AlBN2 [P-6m2] by r2SCAN+rVV10 => calculated minimum direct energy gap 2.957 eV
Ga₄Au₄TeSe₇ [Pm, monoclinic] by mTASK => calculated minimum direct energy gap 1.885 eV
In₃Ru [P4₂/mnm, tetragonal] by HSEsol => calculated minimum direct energy gap 1.078 eV
Cd₃Mg₂Te₅ [I-4m2, tetragonal] by BLYP => calculated minimum direct energy gap 1.077 eV [experimental value: Cd0.6Mg0.4Te (alloy, F-43m): band gap 2.35 eV (film, 5 K)]
AuLaO₂ [Pnnm, orthorhombic], +1.5% biaxial strain parallel to (010) by DFT-HSE06 => calculated minimum direct energy gap 3.488 eV, strain energy per atom 3.427 meV atom⁻¹, mean in-plane normal stress in the tension-positive convention 2.342 GPa
Ge₅H₁₀N₂Te₂ [C2/c, monoclinic], at a pressure of 6 GPa by DFT-HSE06 => calculated minimum direct energy gap 2.702 eV
Sr4BaS5 [I4/mmm] by TASK => calculated minimum direct energy gap 3.840 eV
C₂H₆Zn [P2₁/c, monoclinic] by DD-RSH-CAM => calculated minimum direct energy gap 7.387 eV
Ag₂LiPCl₆ [R3, rhombohedral] by r2SCAN-L => calculated minimum direct energy gap 3.131 eV
Ag2ZnSiSSe3 [Cm], -2.4% biaxial strain in the (001) plane by DFT-r2SCAN => calculated minimum direct energy gap 1.366 eV
Mo₂W₂SeTe₇ [P3m1, trigonal], +2% [1-100] uniaxial strain, lateral dimensions fixed by evGW0@PBEsol => calculated minimum direct energy gap 0.889 eV
Na2LiCa6N3Se3 [C2/m], +3% biaxial strain in the (100) plane by DFT-HSE06 => calculated minimum direct energy gap 1.711 eV
C₁₁H₂₄Cl₆Ga₂Te₂ [P-1, triclinic] by r2SCAN0 => calculated minimum direct energy gap 6.028 eV
CaSn2Te3 [P-3m1], +1% biaxial strain in the (0001) plane by DFT-PBEsol => calculated minimum direct energy gap 0.469 eV
SnSb₂O₆ [C2/c, monoclinic], -2.4% equibiaxial strain in (001), other strain components zero by DFT-HSE06 => calculated minimum direct energy gap 0.496 eV
SnKP [P6₃mc, hexagonal] by GW (G₀W₀@PBE) => calculated minimum direct energy gap 1.410 eV